Computed values

DD-RSH-CAM predicts that Zn6S2TeSe3 (P1, #1) (-1.5% uniaxial deformation along [001]) has a calculated smallest direct gap of 2.961 eV. GGA-PBEsol predicts that thorianite (thorium dioxide) (at p = 9 GPa) has a calculated band gap of 4.46 eV. When ThO2 (fluorite (cubic), Fm-3m) at ambient pressure is measured, the band gap is 5.4 eV (single crystal, spectroscopic ellipsometry). SCAN gives Na3Li3TePo2 (Imm2) (+2.25% uniaxial strain along [001], other dimensions held) a calculated smallest direct gap of 2.231 eV. PET-OMAD-S (machine-learned potential) gives InGaBP3 (P63mc, #186) ((0001) in-plane biaxial strain of -3%) (remark: without LO-TO splitting) a highest zone-center phonon of 687 cm-1. r²SCAN predicts that CsKS (R-3m, #166) has an electron effective mass of 0.37 m_e. r²SCAN gives RbKLi2Se2 (P4mm, #99) ((110) in-plane biaxial strain of -3%) an energy relative to the unstrained cell of 9.023 meV/atom and a mean in-plane stress, positive in tension of -2.022 GPa. GGA-PBEsol gives TiZnGa2 (P4/mmm, #123) a volume of 14.6 Å³/atom. LDA gives CuAgCdGeS3Se (P1, #1) a formation energy of -0.41 eV/atom.